Computed values

AgMg2InS4 (Cm), (010) surface | r2SCAN meta-GGA | surface energy 0.5 J/m²
rubidium iodide (#63) | r2SCAN+rVV10 | shear modulus 6 GPa | Young's modulus 15 GPa [expt.: RbI (Fm-3m): shear modulus = 5.03 GPa, Young's modulus = 13 GPa (polycrystal, 298 K)]
Ca5V3O13 (#1) | r2SCAN+rVV10 | shear modulus 31 GPa | Young's modulus 83 GPa
Cs7K2Ag3As2I6 (#166) | r2SCAN+rVV10 | volume 40 Å³ per atom
Nb3AlC2 (#194) | r2SCAN meta-GGA | bulk modulus 213 GPa
Y2HgMn4Te4O24 (P-1) | r2SCAN+U | bulk modulus 106 GPa
Ba2NiNbO6 (#194) | r2SCAN+U | volume 13 Å³ per atom
Zr5Pt2In4 (Pbam) | r2SCAN meta-GGA | shear modulus 47 GPa | Young's modulus 125 GPa